Crystal  Space group  System  experiment  Method  Remark  Result
ScNbPd6  P4/mmm  neutral Nb on the Sc site, 32-atom supercell, referenced to the pure elements  -  PET-OMat-S (machine-learned potential)  -  formation energy E_f 2.49 eV
Sr2RuH6  Fm-3m  -  volume 12.19 Å³/atom (diffraction)  SevenNet-l3i5 (machine-learned potential)  -  average volume per atom 12.4 Å3/atom
strontium pyrotantalate  Cmcm  As at the O position (site 4 of 5), site fraction 1/28  -  r2SCAN+D3(BJ)  -  substitutional energy 6.64 eV
Y2RuNi3P4  P-4m2  Sb substituting for P (site 2 of 3), 1 in 16  -  r2SCAN meta-GGA  -  electronic DOS in a window of about ±0.4 eV centered on the Fermi energy 0.432 states/eV per atom
Ti2Te3  C2/m  -  -  GGA-PBEsol  -  computed E_g 0.00 eV
sulvanite-type copper tantalum telluride  -  -  -  HSE06 hybrid DFT  -  computed maximum bandgap in the neighbourhood of the Fermi energy 1.788 eV; computed E_LUMO − E_HOMO 1.788 eV
sodium cyanide  Pnma  -  -  r2SCAN meta-GGA  -  electron effective mass 1.68 m_e
TiWN  I41md  (110) face, t_film = 7.4 Å  -  r2SCAN+SOC  -  vacuum work function 3.58 eV
MgIrNiGa  F-43m  Ca at the Mg position, 12.5% Ca-doped  -  GGA-PBEsol  -  electronic DOS in a window of about ±0.4 eV centered on the Fermi energy 0.403 states/eV per atom
Mg2VO3  Immm  neutral vacancy on the O sublattice (site 2 of 2), 48-atom supercell, referenced to the pure elements  -  r2SCAN+rVV10  -  formation energy E_f 6.57 eV
MgLa2Al  Fm-3m  (110) face, t_film = 10.8 Å  -  GGA-PBEsol  -  electronic DOS in a window of about ±0.2 eV centered on the Fermi energy 0.868 states/eV per atom
NaBa3TaO6  R-3c  Sb at the Ta position, site fraction 1/4  -  HSE06 hybrid DFT  -  substitutional energy 5.15 eV
Mo3N2  C2/c  neutral Mo interstitial, 30-atom cell, Mo-rich  -  r2SCAN+SOC  doubtful: it includes the strain energy of another functional's geometry  formation energy E_f 6.36 eV
Ba2SnPb3Te6  Cm  -  -  r2SCAN meta-GGA  -  average volume per atom 37.5 Å3/atom
titanium aluminide  I41/amd  (001) face, t_film = 10.9 Å  -  GGA-PBEsol  -  vacuum work function 4.21 eV
Pt8Al  I4/mmm  (100) face, t_film = 12.4 Å  -  r2SCAN meta-GGA  -  average nearest-neighbor distance 2.686 Å; vertical distance between the film's topmost and bottommost nuclei 10.89 Å; shortest nearest-neighbor distance 2.642 Å
Hf3Ta4NbC8  P2/m  Si at the C position (next to 3 Hf, 1 Nb and 2 Ta), site fraction 1/16  -  GGA-PBEsol  -  substitutional energy 3.68 eV
ZnPbF6  R-3  -  -  PET-MAD-S 1.6 (machine-learned potential)  -  E_form -2.31 eV/atom
NbRu2Al  Fm-3m  -  -  GGA-PBEsol  -  electronic DOS in a window of about ±0.4 eV centered on the Fermi energy 0.126 states/eV per atom
CeNi2Ge2  I4/mmm  -  a = 4.15, c = 9.84 Å (CeGa2Al2 (BaAl4) type, X-ray diffraction)  GGA-PBEsol  -  cell length a 4.081 Å; length of lattice vector c 9.652 Å; density ρ 8.320 g cm⁻³; average nearest-neighbor distance 2.506 Å; shortest nearest-neighbor distance 2.345 Å
B4Si4Ge4As3P  P2  -  -  PET-OMat-S (machine-learned potential)  -  VRH shear modulus G 73.27 GPa; Hill-averaged Young's modulus 176.7 GPa; maximum phonon frequency at Γ (simulation cell) 722.4 cm⁻¹; formation energy referenced to the P-4 phases of BSiGeAs and BSiGeP 4.629 meV/atom; isotropic Poisson ratio (VRH) 0.206; empirically estimated Vickers hardness 11.06 GPa
orthorhombic magnesium silicon nitride  Pna21  Rh at the Mg position, site fraction 1/8  -  SCAN  -  cell spin magnetic moment 1 Bohr magnetons; maximum atom-resolved spin moment 0.738 Bohr magnetons
Ir2AuTe4  Fd-3m  Br substituting for Te, 1 in 32  -  r2SCAN meta-GGA  -  cell length a 11.25 Å; ⟨d⟩ from the doped site to its 4 NNs 2.808 Å; per-atom volume change ΔV/V_0 0.146 %
Ni6AuIn4Bi  P-6m2  Cd at the In position (site 2 of 3), site fraction 1/12  -  r2SCAN+SOC  -  electronic DOS in a window of about ±0.4 eV centered on the Fermi energy 0.554 states/eV per atom